Relaxed structures from a DFT study of Li on Sr's site in SrTiO3 (Pm-3m)

They can include metastable forms and reference structures, such as a clean host or a free molecule. Learned potentials proposed many of the starting structures, and made any amorphous part.

A periodic cell (1 Li, 36 O, 11 Sr and 12 Ti atoms, charge -1), relaxed in r2SCAN with forces of up to 0.12 eV/Å left:
60
Lattice="3.9067 7.8133 3.9067 3.9067 3.9067 -7.8133 -3.9067 7.8133 -3.9067" pbc="T T T"
O 2.03 15.609 -9.663
O 2.044 7.803 -9.637
Sr 0.017 11.728 -7.864
O 2.014 9.912 -7.813
O 1.858 13.54 -7.815
O 1.83 7.821 -5.96
O 5.697 11.705 -5.977
O 3.884 13.77 -5.956
Ti 1.98 5.828 -5.901
O 3.883 5.971 -5.922
Ti -1.922 9.793 -5.904
Ti 1.99 9.759 -5.88
O -0.022 9.868 -5.94
Ti 1.982 13.677 -5.861
O 1.822 15.61 -5.949
O -0.023 5.781 -5.753
O 3.892 9.648 -5.795
O -0.018 13.551 -5.775
O 1.969 3.894 -5.697
O -1.899 7.808 -5.682
O 2.043 11.716 -5.721
O 3.878 17.43 -5.732
Li -3.181 8.216 -4.046
O 2.021 5.969 -3.898
Sr 0.05 7.815 -3.918
Sr 3.916 7.815 -3.915
O 1.866 9.657 -3.899
O 5.874 9.802 -3.904
O -1.883 9.876 -3.903
Sr 0.014 11.725 -3.91
Sr 3.929 11.72 -3.906
O 5.686 13.607 -3.89
O 2.036 13.791 -3.89
Sr 3.929 15.61 -3.923
O 1.805 3.898 -2.061
O -2.104 7.808 -2.13
O 1.855 11.705 -2.052
O -0.014 13.703 -2.08
Ti -1.96 5.896 -1.998
Ti 1.971 5.875 -1.961
O -0.026 5.971 -2.031
Ti -1.949 9.786 -1.969
Ti 1.975 9.781 -1.954
O 3.891 9.845 -2.025
Ti 5.9 9.785 -2.005
O -0.012 9.655 -1.865
Ti 1.954 13.701 -1.937
O 2.038 7.804 -1.834
Sr 0.022 3.911 -0.007
O 1.855 5.747 0.001
Sr 0.012 7.821 -0.005
Sr 3.922 7.817 0.006
O 5.75 9.637 0.019
O 2.042 9.858 0.02
Sr 0.011 11.731 0
Sr 3.899 11.73 -0.019
O 1.88 13.492 0.007
Ti 2 5.906 1.962
Ti 2.014 9.761 1.98
O 3.89 9.634 2.094

A periodic cell (1 Li, 36 O, 11 Sr and 12 Ti atoms, charge +1), relaxed in r2SCAN with forces of up to 0.13 eV/Å left:
60
Lattice="3.9067 7.8133 3.9067 3.9067 3.9067 -7.8133 -3.9067 7.8133 -3.9067" pbc="T T T"
O 2.146 11.697 -9.562
Sr 3.854 7.844 -7.85
Sr 0.08 11.728 -7.873
O 1.948 5.987 -7.815
O 1.852 9.656 -7.774
O -1.784 9.863 -7.812
O 2.035 13.805 -7.828
Ti -1.934 9.789 -6.043
O 3.942 9.807 -5.967
O 3.962 5.727 -5.932
Ti 1.856 5.837 -5.949
O 0.004 5.96 -5.896
Ti 1.951 9.752 -5.867
O 1.927 11.725 -5.928
O 0.034 13.691 -5.912
O 3.925 17.615 -5.924
O 5.96 11.721 -5.756
O 3.91 13.621 -5.802
Ti 1.986 13.709 -5.823
O 2.01 15.638 -5.773
O 2.044 7.789 -5.726
O -2.049 7.882 -5.744
O -0.023 9.697 -5.633
Sr 3.943 11.731 -3.97
Sr 3.933 15.622 -3.978
O 2.024 5.707 -3.929
O -1.816 5.875 -3.881
Sr 0.059 7.745 -3.916
Sr 3.908 7.818 -3.901
O 5.755 9.604 -3.928
O 2.139 9.86 -3.906
Sr 0.093 11.789 -3.929
O 1.918 13.676 -3.869
O -0.012 9.793 -2.253
O 1.934 7.798 -2.061
Ti 5.93 9.826 -2.096
Ti 1.983 5.842 -1.978
Ti -1.947 5.922 -1.993
Ti 2.039 9.78 -1.995
O 5.723 11.707 -2.031
O 0.053 5.771 -1.907
Ti -1.803 9.781 -1.858
O 1.998 11.735 -1.882
O 0.023 13.633 -1.865
Ti 1.904 13.719 -1.911
O 3.917 9.705 -1.828
O 2.013 3.836 -1.7
Sr 3.908 7.815 -0.059
O 2.068 5.989 -0.004
Sr 0.065 7.779 0.03
O 1.819 9.695 -0.028
Sr 3.89 11.738 -0.038
Sr 0.063 11.781 0.02
O 0.778 1.6 0.59
O 1.95 3.864 1.763
O 3.926 9.823 1.811
Ti 1.967 5.871 1.905
Ti 1.981 9.778 1.916
O 1.918 11.711 1.888
Li 3.934 7.991 3.183

A periodic cell (1 Li, 36 O, 11 Sr and 12 Ti atoms, charge +1), relaxed in r2SCAN with forces of up to 0.18 eV/Å left:
60
Lattice="3.9067 7.8133 3.9067 3.9067 3.9067 -7.8133 -3.9067 7.8133 -3.9067" pbc="T T T"
Ti 1.907 9.796 -9.678
O 1.891 11.727 -9.6
Sr -0.044 11.717 -7.867
O 2.044 5.953 -7.826
O 1.913 9.646 -7.825
O 2.055 13.772 -7.814
Sr 3.884 15.596 -7.798
O 2.063 3.911 -5.973
O 3.906 9.656 -5.994
O 2.046 11.705 -5.963
O -0.006 13.585 -6.006
Ti 1.922 13.664 -5.95
Ti 2.043 5.834 -5.929
Ti -2.005 9.691 -5.927
Ti 5.688 9.736 -5.9
O 3.91 17.433 -5.854
O 3.939 6.054 -5.779
O 1.831 7.814 -5.784
Ti 1.863 9.753 -5.847
O 0.002 9.881 -5.835
O 1.894 15.603 -5.757
O 5.959 11.64 -5.733
O 3.92 13.665 -5.738
O -2.008 6.03 -3.956
Sr -0.053 11.665 -4.007
Sr 3.96 11.686 -3.952
Sr 3.925 15.622 -3.975
O 1.978 2.08 -3.919
O 1.893 5.767 -3.934
Sr -0.016 7.808 -3.939
Sr 3.87 7.797 -3.894
O 5.726 9.616 -3.92
O -1.992 9.688 -3.917
O 2.038 9.853 -3.929
O 1.692 13.575 -3.882
O 2.147 15.634 -2.162
O 0.01 9.643 -2.051
O 3.913 13.534 -2.06
Ti 2.078 13.66 -2.094
Ti 1.944 5.828 -2.017
O -0.046 5.945 -2.003
O 2.028 7.81 -2.047
Ti -1.955 9.726 -2.042
Ti 1.937 9.773 -1.977
Ti 5.896 9.79 -2.037
O -1.688 11.775 -2.038
O 1.849 3.92 -1.874
O 3.892 9.86 -1.894
O 1.796 11.75 -1.869
O 0.601 14.042 -0.769
Sr -0.008 3.845 -0.082
Sr -0.014 7.833 -0.058
Sr 3.882 7.873 -0.105
O 2.122 5.946 0.02
O 1.869 9.656 0.002
Sr 3.937 11.691 -0.022
O 2.038 11.697 1.834
O 3.914 9.662 1.888
Ti 1.939 9.765 1.92
Li 3.6 8.048 3.457

A periodic cell (1 Li, 78 O, 25 Sr and 26 Ti atoms, charge +1), relaxed in r2SCAN with forces of up to 0.11 eV/Å left:
130
Lattice="11.72 3.9067 0 0 11.72 -3.9067 3.9067 0 11.72" pbc="T T T"
O 6.025 13.71 -3.887
O 1.871 7.765 -2.008
Ti 1.927 9.817 -1.963
O 7.797 9.81 -1.993
Ti 9.745 9.789 -1.955
O 5.761 11.702 -1.979
Ti 9.809 13.71 -2
O 11.71 13.691 -1.972
O 5.927 7.788 -1.89
Ti 5.831 9.75 -1.936
O 11.707 9.677 -1.903
O 9.811 11.702 -1.854
O 3.907 9.635 -1.836
O 7.779 13.576 -1.783
O 2.117 11.673 -1.734
Sr 7.828 3.896 -0.039
Sr 3.949 3.971 -0.021
O 5.845 5.813 0.032
O 1.979 5.957 0.033
O 9.708 5.98 0.016
Sr 3.878 7.807 0.015
Sr 7.773 7.817 -0.002
Sr 11.66 7.842 -0.011
O 1.862 9.613 0.048
O 9.69 9.683 0.022
O 5.921 9.796 0.035
Sr 7.832 11.685 -0.007
Sr 11.696 11.712 -0.002
O 9.862 13.722 0.024
Sr 3.928 11.638 0.059
O 0.742 1.587 0.617
O 3.851 1.982 1.648
O 1.887 3.851 1.81
Ti 5.922 1.935 1.902
O 9.598 3.883 1.928
O 11.743 5.699 1.905
Ti 9.639 5.832 1.928
O 3.895 9.786 1.922
O 11.708 9.793 1.926
O 9.704 11.708 1.923
Ti 9.744 13.649 1.918
O 13.627 15.614 1.855
O 5.885 3.891 2.029
Ti 1.91 5.846 1.959
O 3.89 5.795 2.001
Ti 5.792 5.849 1.97
O 7.792 5.921 1.998
O 5.798 7.809 1.967
O 9.826 7.794 2.047
Ti 1.927 9.744 1.961
Ti 9.748 9.726 1.967
Ti 5.844 9.751 1.982
O 5.887 11.716 2.019
Ti 2.073 1.948 2.083
O 1.977 7.788 2.109
O 7.8 9.701 2.055
O 11.694 13.623 2.094
O 5.635 1.895 3.898
O 2.037 2.066 3.922
Sr 7.808 3.9 3.905
Sr 11.723 3.864 3.909
O 9.88 5.783 3.868
O 5.854 5.896 3.929
Sr 3.882 7.825 3.942
Sr 7.769 7.822 3.948
O 13.627 9.614 3.919
O 9.816 9.815 3.927
Sr 3.876 11.694 3.892
Sr 7.822 11.667 3.878
Sr 11.698 11.713 3.922
O 9.568 13.617 3.942
O 13.75 13.777 3.941
Sr 3.915 3.962 3.958
Sr 11.695 7.829 3.951
O 5.776 9.771 3.968
O 7.781 1.979 5.715
Ti 5.842 1.948 5.756
O 5.81 3.886 5.815
O 7.823 5.809 5.832
Ti 9.78 5.847 5.847
O 11.723 5.898 5.847
O 9.706 7.802 5.803
O 7.793 9.833 5.809
O 13.611 11.703 5.77
Ti 9.742 13.662 5.849
O 11.696 13.736 5.752
O 9.792 3.899 5.925
O 3.901 5.892 5.851
Ti 5.848 5.868 5.874
Ti 13.673 5.853 5.946
O 11.707 9.703 5.928
Ti 5.813 9.796 5.925
Ti 9.737 9.754 5.863
Ti 13.652 9.775 5.871
O 9.804 11.714 5.935
Ti 13.668 13.699 5.876
O 3.905 1.901 6.018
O 5.899 7.805 5.955
O 13.712 7.794 5.984
O 3.893 9.687 5.973
O 5.732 11.761 6.013
O 6.028 1.998 7.834
Sr 3.874 3.947 7.816
Sr 7.841 3.946 7.767
Sr 11.7 3.893 7.811
O 5.853 5.723 7.839
O 13.592 5.726 7.837
O 9.772 5.899 7.813
Sr 3.89 7.839 7.832
Sr 7.798 7.8 7.839
Sr 11.704 7.808 7.834
O 9.684 9.695 7.831
O 13.707 9.843 7.825
Sr 7.837 11.631 7.818
Sr 11.707 11.686 7.81
O 13.504 13.523 7.841
O 5.984 9.75 7.866
Ti 5.867 1.968 9.611
O 3.904 1.991 9.688
O 9.671 3.889 9.741
O 13.598 7.794 9.687
O 11.704 5.75 9.791
Ti 5.845 5.889 9.792
O 7.804 5.883 9.767
Ti 9.77 5.854 9.762
Ti 13.676 5.863 9.805
O 13.769 3.894 9.92
O 5.875 3.824 10.015
O 7.747 1.867 10.064
Li 3.92 0.186 11.008

A periodic cell (1 Li, 36 O, 11 Sr and 12 Ti atoms, charge -1), relaxed in r2SCAN with forces of up to 0.11 eV/Å left:
60
Lattice="3.9067 7.8133 3.9067 3.9067 3.9067 -7.8133 -3.9067 7.8133 -3.9067" pbc="T T T"
O -0.004 9.811 -9.788
O 2.085 11.699 -9.617
Sr 0.015 11.718 -7.854
O 2.039 5.955 -7.79
O 1.869 9.66 -7.791
O -1.866 9.832 -7.792
O 2.069 13.754 -7.798
Ti 1.993 5.83 -5.902
O -0.006 5.995 -5.947
O 5.731 7.797 -5.949
Ti -1.919 9.785 -5.904
Ti 1.994 9.75 -5.886
O 3.919 9.912 -5.934
O 1.809 11.707 -5.936
Ti 1.96 13.671 -5.892
O 5.738 15.601 -5.925
O 3.92 13.51 -5.759
O 2.065 15.606 -5.752
O 3.895 5.787 -5.677
O 2.07 7.813 -5.745
O -0.017 9.625 -5.742
O 1.839 5.765 -3.88
O -1.817 5.875 -3.89
Sr -0.013 7.806 -3.924
Sr 3.92 7.802 -3.924
O -2.122 9.634 -3.897
O 5.749 9.624 -3.891
O 2.057 9.851 -3.9
Sr 0.034 11.733 -3.922
Sr 3.936 11.72 -3.911
O 1.883 13.585 -3.894
Sr 3.926 15.623 -3.934
O -0.012 9.868 -2.072
O -0.001 2.07 -2.039
Ti -1.978 5.904 -2.003
Ti 1.938 5.868 -1.979
O 3.903 5.966 -2.035
O 1.825 7.804 -2.032
Ti -1.977 9.764 -2.02
Ti 1.97 9.777 -1.981
Ti 5.897 9.787 -2.018
O 5.696 11.707 -1.967
Ti 1.956 13.699 -1.96
O 1.768 15.611 -2.002
O 3.904 9.629 -1.858
O 2.081 11.699 -1.859
O 0.008 13.461 -1.905
O 2.07 3.893 -1.831
O -0.005 5.732 -1.839
Sr 0.005 3.907 -0.022
O 2.043 5.957 0.016
Sr 0.006 7.814 -0.021
Sr 3.922 7.819 -0.05
O 1.853 9.662 0.008
Sr 0.003 11.728 -0.027
Sr 3.904 11.721 -0.012
Ti 2.016 5.897 1.946
Ti 1.962 9.778 1.931
O 2.162 7.801 2.087
Li 4.034 8.276 3.21

A periodic cell (1 Li, 36 O, 11 Sr and 12 Ti atoms, charge +1), relaxed in HSE06 with forces of up to 0.16 eV/Å left:
60
Lattice="3.9067 7.8133 3.9067 3.9067 3.9067 -7.8133 -3.9067 7.8133 -3.9067" pbc="T T T"
O 0.024 9.777 -9.795
Sr 0.084 11.736 -7.859
O 1.931 5.941 -7.805
O 1.882 9.669 -7.762
O -1.817 9.817 -7.813
O 2.01 13.747 -7.818
Ti -1.927 9.785 -6.07
Ti 1.839 5.847 -5.968
O 3.967 5.712 -5.935
O 0.013 5.951 -5.866
Ti 1.958 9.758 -5.883
O 3.946 9.818 -5.93
O 1.918 11.704 -5.885
O 0.031 13.686 -5.87
O 2.053 7.785 -5.75
O 3.904 13.601 -5.82
Ti 1.985 13.723 -5.806
O 2.01 15.618 -5.803
O -2.049 7.871 -5.731
O -0.026 9.68 -5.669
Sr 3.935 11.737 -3.977
Sr 3.946 15.621 -3.987
O 2.046 5.731 -3.906
O -1.835 5.836 -3.881
Sr 0.076 7.761 -3.924
Sr 3.925 7.84 -3.904
O 5.788 9.642 -3.909
O 2.105 9.816 -3.897
Sr 0.091 11.787 -3.934
O 1.944 13.697 -3.87
O -0.033 9.786 -2.22
Ti 5.961 9.844 -2.113
Ti 1.979 5.859 -2.004
Ti -1.935 5.956 -2.008
O 1.928 7.781 -2.02
Ti 2.062 9.798 -2.011
O 5.733 11.698 -1.987
O 0.057 5.758 -1.926
O 3.908 9.7 -1.861
O 2.005 11.723 -1.909
O 0.036 13.612 -1.901
Ti 1.874 13.735 -1.904
O -1.768 7.758 -1.777
Ti -1.807 9.823 -1.834
O 2.016 3.814 -1.741
Sr -0.04 3.949 -0.052
Sr 3.893 7.823 -0.083
O 2.045 5.947 0.017
Sr 0.056 7.797 0.02
O 1.835 9.713 -0.022
Sr 3.889 11.744 -0.046
Sr 0.063 11.783 0.02
O 0.782 1.633 0.635
O 1.943 3.86 1.836
O 3.922 9.797 1.837
Ti 1.953 5.915 1.883
Ti 1.979 9.811 1.893
O 1.92 11.681 1.916
O 2.056 7.802 2.025
Li 3.916 8.121 3.125

A periodic cell (1 Li, 36 O, 11 Sr and 12 Ti atoms, charge +1), relaxed in DD-RSH-CAM with forces of up to 0.21 eV/Å left:
60
Lattice="3.9067 7.8133 3.9067 3.9067 3.9067 -7.8133 -3.9067 7.8133 -3.9067" pbc="T T T"
O 0.021 9.762 -9.774
Sr 0.076 11.739 -7.853
O 1.922 5.919 -7.8
O 1.906 9.688 -7.767
O -1.848 9.794 -7.829
O 2.007 13.716 -7.805
Ti -1.929 9.78 -6.083
Ti 1.839 5.838 -5.955
O 3.966 5.739 -5.913
O 0.012 5.932 -5.852
Ti 1.968 9.759 -5.883
O 3.941 9.798 -5.912
O 1.933 11.698 -5.87
O 0.032 13.678 -5.855
O 2.027 7.782 -5.782
O 3.913 13.619 -5.829
Ti 1.987 13.721 -5.802
O 2 15.613 -5.83
O -2.033 7.863 -5.732
O -0.032 9.696 -5.709
Sr 3.932 11.734 -3.978
Sr 3.956 15.629 -3.988
O -1.854 5.824 -3.884
O 2.043 5.76 -3.902
Sr 0.088 7.771 -3.929
Sr 3.921 7.846 -3.914
O 5.802 9.662 -3.912
O 2.07 9.787 -3.898
Sr 0.095 11.79 -3.941
O 1.959 13.705 -3.873
O -0.032 9.778 -2.189
Ti 5.957 9.842 -2.113
Ti 1.982 5.862 -2.001
Ti -1.936 5.954 -2.002
O 1.941 7.777 -2.003
Ti 2.053 9.8 -2.005
O -1.939 11.674 -2.027
O 5.747 11.696 -1.972
O 0.051 5.773 -1.942
O 3.902 9.71 -1.895
O 1.995 11.715 -1.931
O 0.034 13.621 -1.933
Ti 1.879 13.737 -1.906
O 2.002 3.814 -1.781
O -1.78 7.754 -1.786
Ti -1.807 9.814 -1.817
Sr -0.034 3.959 -0.054
Sr 3.885 7.82 -0.095
O 2.017 5.909 0.017
Sr 0.064 7.791 0.022
O 1.865 9.728 -0.021
Sr 3.886 11.746 -0.041
Sr 0.072 11.798 0.021
O 0.786 1.68 0.668
Ti 1.968 5.908 1.899
Ti 1.966 9.803 1.898
O 3.922 9.768 1.869
O 1.94 11.673 1.932
O 2.036 7.794 1.994
Li 3.935 8.189 3.099

A periodic cell (36 O, 12 Sr and 12 Ti atoms), relaxed in DD-RSH-CAM with forces of up to 0.16 eV/Å left:
60
Lattice="3.9067 7.8133 3.9067 3.9067 3.9067 -7.8133 -3.9067 7.8133 -3.9067" pbc="T T T"
O 1.968 11.701 -9.74
O 1.974 5.872 -7.804
Sr 0.009 7.819 -7.827
O 1.926 9.727 -7.797
O -1.928 9.773 -7.794
Sr 0.012 11.733 -7.824
O 1.977 13.686 -7.817
Ti 1.98 5.875 -5.878
O 5.837 7.798 -5.876
Ti -1.944 9.782 -5.879
Ti 1.96 9.777 -5.877
O 3.907 9.772 -5.876
O 1.934 11.702 -5.874
Ti 1.963 13.686 -5.868
O 5.839 15.608 -5.872
O 3.902 17.585 -5.877
O 3.894 5.83 -5.831
O 1.969 7.798 -5.832
O -0.002 9.739 -5.822
O 5.878 11.706 -5.826
O 3.9 13.644 -5.839
O 1.966 15.611 -5.832
Sr 0.015 3.916 -3.921
O 1.926 5.825 -3.894
O -1.92 5.871 -3.899
Sr -3.886 7.826 -3.918
Sr 0.018 7.829 -3.925
Sr 3.918 7.821 -3.92
O -1.979 9.735 -3.9
O 5.834 9.735 -3.892
O 1.982 9.781 -3.892
Sr 0.014 11.729 -3.917
Sr 3.919 11.733 -3.921
O 1.925 13.64 -3.905
Ti -1.935 5.877 -1.97
Ti 1.964 5.876 -1.971
O 3.906 5.865 -1.973
O 1.932 7.795 -1.968
Ti -1.925 9.782 -1.964
O -0.015 9.77 -1.975
Ti 1.98 9.785 -1.973
Ti 5.882 9.781 -1.976
O 5.836 11.705 -1.968
Ti 1.97 13.69 -1.962
O 3.9 13.678 -1.974
O 1.934 15.608 -1.97
O 1.972 3.886 -1.915
O 0.003 5.828 -1.924
O 3.896 9.735 -1.915
O 1.966 11.703 -1.923
O 0 13.644 -1.924
Sr 0.014 3.916 -0.013
O 1.986 5.869 0.014
Sr 0.012 7.819 -0.009
Sr 3.915 7.822 -0.012
O 1.924 9.731 0.009
Sr 0.021 11.731 -0.008
Ti 1.964 5.873 1.929
Ti 1.967 9.78 1.937
O 3.903 9.772 1.933

A periodic cell (1 Li, 36 O, 11 Sr and 12 Ti atoms, charge +1), relaxed in r2SCAN with forces of up to 0.16 eV/Å left:
60
Lattice="3.9067 7.8133 3.9067 3.9067 3.9067 -7.8133 -3.9067 7.8133 -3.9067" pbc="T T T"
O 0.023 9.798 -9.806
Sr 0.076 11.721 -7.866
O 1.932 5.938 -7.811
O 1.871 9.68 -7.78
O -1.805 9.811 -7.815
O 2.016 13.762 -7.822
Ti -1.929 9.786 -6.047
O 3.936 9.822 -5.951
O 3.964 5.708 -5.93
Ti 1.855 5.848 -5.947
O -0.003 5.959 -5.869
Ti 1.969 9.763 -5.868
O 1.916 11.715 -5.894
O 0.033 13.699 -5.878
O 5.821 15.606 -5.888
O 2.051 7.782 -5.76
O 3.913 13.596 -5.818
Ti 1.984 13.714 -5.82
O 2.022 15.626 -5.807
O -2.06 7.874 -5.711
O -0.027 9.678 -5.656
Sr 3.933 11.735 -3.96
Sr 3.946 15.625 -3.973
O 2.048 5.727 -3.928
O -1.843 5.821 -3.886
Sr 0.061 7.752 -3.912
Sr 3.913 7.83 -3.908
O 5.774 9.627 -3.928
O 2.126 9.818 -3.909
Sr 0.085 11.793 -3.929
O 1.94 13.709 -3.871
O -0.007 9.806 -2.225
Ti 5.937 9.829 -2.095
Ti -1.938 5.933 -1.992
Ti 1.984 5.856 -1.985
O 1.922 7.79 -2.033
Ti 2.043 9.795 -2
O 5.714 11.7 -1.995
O 0.051 5.757 -1.934
O 3.925 9.687 -1.852
Ti -1.805 9.794 -1.85
O 2.019 11.721 -1.92
O 0.018 13.59 -1.909
Ti 1.899 13.738 -1.907
O -1.744 7.784 -1.777
O 2.015 3.825 -1.734
Sr 3.898 7.819 -0.07
Sr -0.032 3.949 -0.032
O 2.043 5.961 -0.004
Sr 0.067 7.782 0.029
O 1.835 9.714 -0.029
Sr 3.889 11.734 -0.035
Sr 0.06 11.793 0.021
O 0.781 1.617 0.595
O 1.933 3.855 1.805
O 3.925 9.805 1.829
Ti 1.977 5.905 1.907
Ti 1.969 9.804 1.908
O 2.071 7.808 2.038
Li 3.902 8.148 3.138
